Calculated properties

At the r²SCAN level, a neutral O interstitial in NiAg8 (space group I4/mmm) (27-atom cell) shows a DOS near E_F (about ±0.4 eV) of 0.351 states/eV per atom, a spin polarization near E_F of -2.47 %, a total spin magnetic moment of the cell of 0.817 Bohr magnetons and a largest on-site spin moment of 0.759 Bohr magnetons.
According to PBEsol, Sc₂Mn₃Ge (space group P6₃/mmc, No. 194) has a lowest zone-center optical phonon frequency (negative if imaginary) of 124.8 cm⁻¹.
At the PBE0 level, a neutral Al-on-In antisite (site 3 of 3) in In₅AlP₆ (space group Pmm2, No. 25) (24-atom supercell) shows a calculated largest energy gap near the Fermi level of 2.421 eV and a calculated occupied-unoccupied gap of 2.421 eV.
At the vdW-DF-cx level, GaSnTe (space group R3̄m, No. 166) (remark: doubtful: it includes the strain energy of another functional's geometry) shows an enthalpy of formation of -0.13 eV atom⁻¹.
According to r²SCAN, the neutral S self-interstitial in defect chalcopyrite mercury thiogallate (35-atom supercell, referenced to the pure elements) has an E_f of 1.74 eV.
According to HSE06, PdCuZnAl(110) (space group P4mm, No. 99) (slab thickness = 6.4 Å) has a workfunction of 4.61 eV.
According to LDA, Sc3As2 (space group Pnma) (remark: doubtful: it includes the strain energy of another functional's geometry) has an enthalpy of formation of -1.28 eV atom⁻¹.
According to r²SCAN, As incorporated on the In sublattice in hexagonal yttrium indium oxide (space group P6₃cm, No. 185) (on 1 of 6 sublattice sites) has a calculated largest energy gap near the Fermi level of 1.800 eV and a calculated occupied-unoccupied gap of 1.800 eV. When undoped YInO3 (P63cm) is measured, the band gap is 3.8 eV (powder, diffuse reflectance edge).
According to PBEsol, CoPtCu₂ (space group I4̄m2, No. 119) has a V/N of 12.2 Å³/atom.
At the r²SCAN+rVV10 level, NbW₂MoTe₈ (space group P3m1, No. 156) shows an a-axis length of 3.576 angstrom and a c lattice constant of 28.27 angstrom.
At the r²SCAN level, a neutral Cs vacancy (next to 1 H) in Cs₄TeHI (space group I4mm, No. 107) (35-atom supercell, referenced to the pure elements) shows an E_f of 2.69 eV.
At the r²SCAN+rVV10 level, an ultrathin sheet of Ag₂TcI₆ (space group R3̄, No. 148) (1 ML) shows a workfunction of 5.58 eV.
According to HSE06, a neutral Ni-on-Pt antisite in Fe₃PtPdNi₃ (space group P4mm, No. 99) (32-atom supercell) has a DOS near E_F (about ±0.4 eV) of 0.352 states/eV per atom, a spin polarization near E_F of -53.80 %, a total spin magnetic moment of the cell of 51.39 Bohr magnetons and a largest on-site spin moment of 3.501 Bohr magnetons.
According to PBEsol, σ-nickel diphosphate(010) (slab thickness = 9.8 Å) (remark: not the ground state) has a magnetic moment per atom of 0.36 Bohr magnetons per atom.
At the HSE06 level, a neutral Y vacancy in YZrMo₄ (space group F4̄3m, No. 216) (24-atom supercell) shows a DOS near E_F (about ±0.4 eV) of 0.857 states/eV per atom.
According to PET-OMat-S (machine-learned potential), Ba2Co3O5 (space group Immm) has a Debye temperature from elastic constants of 367.1 K.